DFT results

trigonal ordered Sn₀.₅Ge₀.₂₅Si₀.₂₅ [P3m1] was studied in DFT (LDA), where its density of states within about 0.4 eV of the Fermi energy equals 0.120 states/eV per atom.
Al4Sb3P [P-42m] (under -1% of biaxial strain in the (001) plane) was studied in DFT-PBEsol, where its a-axis lattice constant equals 5.929 angstrom and its c-axis length equals 6.048 angstrom.
Within AM05, rhombohedral ordered W₀.₈Mo₀.₂ (0001) [R3̄m] (9.1 Å film) (remark: doubtful: it includes the strain energy of another functional's geometry) is found to have a surface energy per unit area of 4.1 J m⁻².
ilmenite-type magnesium metagermanate (0001) (4.6 Å film) was studied in DFT (LDA), where its IP equals 5.4 eV.
A sheet of Sb2Se3 was studied in DFT-PBEsol, where its a-axis lattice constant equals 3.970 angstrom, its cell length b equals 9.968 angstrom, its average distance from each atom to its closest neighbor equals 2.691 angstrom, its vertical height h between the lowest and highest atoms equals 6.008 angstrom and its mean bond length at the Se site for 3-fold coordination equals 2.805 angstrom.
trigonal TaMoN₂ (101̄0) [P3̄m1] (9.9 Å film) was studied in DFT-PBE, where its density of states within about 0.2 eV of the Fermi energy equals 0.397 states/eV per atom.
cubic VPtSi [F4̄3m] was studied in DFT-PBE, where its net spin moment equals 0.3 Bohr magnetons per atom.
A neutral germanium vacancy (site 1 of 2) in a sheet of GeAsSe (24-atom cell) was studied in DFT-r2SCAN, where its theoretical widest gap in the density of states around E_F equals 0.861 eV and its theoretical E_LUMO − E_HOMO equals 0.861 eV.
Within DFT-PBEsol, a neutral oxygen vacancy (site 3 of 4) in monoclinic SnGeSi₂O₈ [C2] (24-atom cell, from the pure elements) is found to have a ΔE_f of 3.5 eV.
The (100) surface of LaPd2Sb2 [P4/nmm] (4.6 Å film) was studied in PET-OMAD-S (machine-learned potential), where its surface energy per unit area equals 0.7 J m⁻².
monoclinic PbCd₄S₅ (010) [C2/m] (5.8 Å film) was studied in DFT-PBEsol (remark: doubtful: the gap is so narrow that the bands may be crossed or inverted), where its theoretical E_gap equals 0.1 eV.
Within PET-OMat-S (machine-learned potential), NiFe [P-6m2] is found to have a V/N of 10 Å³/atom. When NiFe (P4/mmm) is measured, the volume is 11.49 Å³/atom (diffraction).